Compound & Space group & Functional & Shear modulus G [GPa] & Young's modulus E [GPa] & observed \\
\hline
TiW$_{7}$ & #123 & r2SCAN meta-GGA & 134 & 348 & - \\
Sc4SbTe3 & I4/mmm & r2SCAN meta-GGA & 36 & 91 & - \\
CoAs2O6 & P-31m & r2SCAN meta-GGA & 85 & 220 & - \\
HfVP & #189 & r2SCAN meta-GGA & 121 & 297 & - \\
Ti$_{2}$GeSi & #11 & r2SCAN meta-GGA & 91 & 227 & - \\
La3Ni2Si3 & Cmcm & r2SCAN meta-GGA & 38 & 99 & - \\
Co$_{2}$ZnSi & #123 & r2SCAN meta-GGA & 108 & 273 & - \\
Mg$_{5}$CdO$_{6}$ & #12 & r2SCAN meta-GGA & 108 & 265 & - \\
Gd3Ni7B2 & P63/mmc & r2SCAN meta-GGA & 70 & 180 & - \\
Ca$_{2}$CuNiN$_{2}$ & #47 & r2SCAN meta-GGA & 56 & 144 & - \\
TiW$_{3}$ & #225 & r2SCAN meta-GGA & 89 & 241 & - \\
zinc-blende GaP & F-43m & r²SCAN+rVV10 & 58 & 143 & shear modulus 55.3 GPa (isotropic average of measured elastic constants), Young's modulus 140 GPa \\
AgCuAl$_{2}$Te$_{2}$Se$_{2}$ & #5 & r²SCAN+rVV10 & 22 & 58 & - \\
Ca2AuZn3 & Cm & r2SCAN meta-GGA & 22 & 60 & - \\
MgFeSn$_{2}$O$_{6}$ & #1 & r²SCAN+U & 66 & 174 & - \\
Ba5(BO3)3(CN) & C2221 & r2SCAN meta-GGA & 22 & 60 & - \\
AgIn$_{3}$Sb$_{2}$Te$_{2}$ & #115 & r2SCAN meta-GGA & 18 & 46 & - \\
Ba$_{3}$Zn$_{2}$As$_{4}$ & #12 & r²SCAN+rVV10 & 29 & 72 & - \\
rhombohedral Bi$_{2}$Te$_{3}$ & - & r²SCAN+rVV10 & 18 & 45 & shear modulus 18 GPa (polycrystal, 300 K, resonant ultrasound), Young's modulus 32.4 GPa (single crystal, bulk, nanoindentation) \\
Li$_{4}$Ni$_{3}$Sn$_{3}$Sb$_{2}$O$_{16}$ & #8 & r²SCAN+U & 73 & 185 & - \\
9R perovskite BaSiO$_{3}$ & - & r2SCAN meta-GGA & 95 & 236 & - \\
Au$_{3}$Cd$_{5}$ & #140 & r2SCAN meta-GGA & 26 & 70 & - \\
Rh4Sn3As & R3 & r2SCAN meta-GGA & 42 & 110 & - \\
ZrMo$_{2}$O$_{8}$ & #163 & r²SCAN+rVV10 & 18 & 46 & - \\
KNaSe & #62 & r²SCAN+rVV10 & 15 & 38 & - \\
FeSi-type OsSi & #198 & r2SCAN meta-GGA & 88 & 234 & - \\
Ta$_{3}$AlC$_{2}$ MAX phase & - & r2SCAN meta-GGA & 170 & 412 & - \\
KIrSe2 & P-3m1 & r2SCAN meta-GGA & 37 & 92 & - \\
MgNi$_{4}$As$_{2}$ & #136 & DFT (PBEsol) & 43 & 119 & - \\
BaMg$_{2}$Sn$_{2}$ & #129 & r2SCAN meta-GGA & 28 & 69 & - \\
Cu2GaAlS4 & I-4 & r²SCAN+rVV10 & 38 & 101 & - \\
BaGe$_{2}$O$_{5}$ & #64 & DFT (PBEsol) & 59 & 150 & - \\